| compound | symmetry | system | experimental value | functional | compression modulus [GPa] |
|---|---|---|---|---|---|
| PbZnOTe | P63mc, No. 186 | - | - | MACE-MPA-0 (machine-learned potential) | 41 |
| MnFeCoNi5 | Amm2, No. 38 | - | - | r2SCAN | 192 |
| LaInHgS3 | Cmcm, No. 63 | - | - | r2SCAN | 24 |
| Zn4InAlO7 | P63/mmc | - | - | MACE-MPA-0 (machine-learned potential) | 144 |
| Ca2Ni4AgP3 | P-4m2, No. 115 | - | - | PBEsol | 129 |
| OsAl2B2 | P4/mbm, No. 127 | in the FeAl2B2 lattice | - | PBEsol | 340 |
| TaWS4 | P-6m2, No. 187 | - | - | rev-vdW-DF2 | 63 |
| V5Mn4Cu | P4/mmm, No. 123 | - | - | MACE-MPA-0 (machine-learned potential) | 191 |
| CsPbH | P21/m, No. 11 | - | - | PET-MAD-S 1.6 (machine-learned potential) | 10 |
| CuAgPtNiAl4 | Pmmm, No. 47 | - | - | PET-OMat-S (machine-learned potential) | 138 |
| ScFeC2 | P4/nmm, No. 129 | - | - | PBEsol | 211 |
| Ni3Al | I4/mmm | - | Ni3Al (Pm-3m): bulk modulus = 170 GPa | PBEsol | 202 |
| RuNi3Al4 | P4/mmm, No. 123 | - | - | MACE-MPA-0 (machine-learned potential) | 178 |
| Fe5Ni7 | C2/m, No. 12 | - | - | MEAM (force field) | 175 |
| Ca2CrN3 | P-1, No. 2 | - | - | r2SCAN | 110 |
| Zr3Bi2Sb | Cmcm | - | - | r2SCAN | 93 |
| Cu3NiSe2S2 | Cmm2, No. 35 | - | - | PET-OMat-S (machine-learned potential) | 29 |
| HfFe4Al8 | I4/mmm, No. 139 | under 5 GPa pressure | - | MACE-MPA-0 (machine-learned potential) | 159 |
| C8H6I2N2 | Pca21, No. 29 | - | - | PET-MAD-S 1.6+D3(BJ) (machine-learned potential) | 9 |
| Ta5Ni | P4/mmm, No. 123 | - | - | EAM (force field) | 168 |
| Mo2Fe3Al | P4/mmm, No. 123 | - | - | PET-OMat-S (machine-learned potential) | 176 |
| Y4Cu4Se3STe4 | Pm, No. 6 | - | - | PET-MAD-S 1.6 (machine-learned potential) | 30 |
| La2MnCo3P4 | P-4m2, No. 115 | - | - | HSE06 | 145 |
| neptunium | Im-3m, No. 229 | - | Np (Pnma): bulk modulus = 117 GPa (polycrystal, 298 K, ultrasonic pulse overlap) | LDA+SOC | 206 |